Computed values

DFT (PBE) run on CsLiPt3Ga2 (P-4m2) finished: volume = 23.5 Å³ per atom
r2SCAN meta-GGA run on KTbF4 (I41/amd) finished: volume = 15.1 Å³ per atom
r²SCAN+rVV10 run on CsOs2P2 (I4/mmm) finished: volume = 22.3 Å³ per atom
r2SCAN meta-GGA run on LiPb2F5 (C2/m) finished: volume = 15.1 Å³ per atom
r2SCAN meta-GGA run on CaYNi4 (F-43m) finished: volume = 15.0 Å³ per atom
r2SCAN meta-GGA run on orthorhombic Ca3AsN finished: volume = 21.3 Å³ per atom; vs experiment: volume 21.45 Å³/atom (diffraction)
HSE06+D3 run on Bi2Hg5Si4F36 (P-3m1) finished: volume = 14.1 Å³ per atom
r2SCAN meta-GGA run on LiMgHfPd (P4/nmm) finished: volume = 17.8 Å³ per atom